Calculated properties

According to the Hubbard-I limit (on PBEsol, with multiplets scaled to measurement), trigonal Dy<sub>2</sub>O<sub>2</sub>(CN<sub>2</sub>) (space group P-3m1) has a f-ion oxidation state (Hubbard-I) of 3 and a Hubbard-I charge-transfer energy Δ<sub>CT</sub> (filled bands → f shell) of 5.6 eV. At the the Hubbard-I limit (on PBEsol, with multiplets scaled to measurement) level, rhombohedral KTbS<sub>2</sub> (space group R-3m) shows a f-ion oxidation state (Hubbard-I) of 3 and a Hubbard-I charge-transfer energy Δ<sub>CT</sub> (filled bands → f shell) of 4.9 eV. At the the Hubbard-I limit (on PBEsol, with multiplets scaled as the lanthanides' are) level, hexagonal NaU<sub>2</sub>Hf<sub>4</sub>P<sub>7</sub> (space group P-6m2) shows a f-ion oxidation state (Hubbard-I) of 4 and a Hubbard-I charge-transfer energy Δ<sub>CT</sub> (filled bands → f shell) of 0.1 eV. According to the Hubbard-I limit (on PBEsol, with multiplets scaled to measurement), triclinic SrPb<sub>2</sub>NdGaTi<sub>3</sub>O<sub>12</sub> (space group P1) has a f-ion oxidation state (Hubbard-I) of 3 and a Hubbard-I charge-transfer energy Δ<sub>CT</sub> (filled bands → f shell) of 4.4 eV.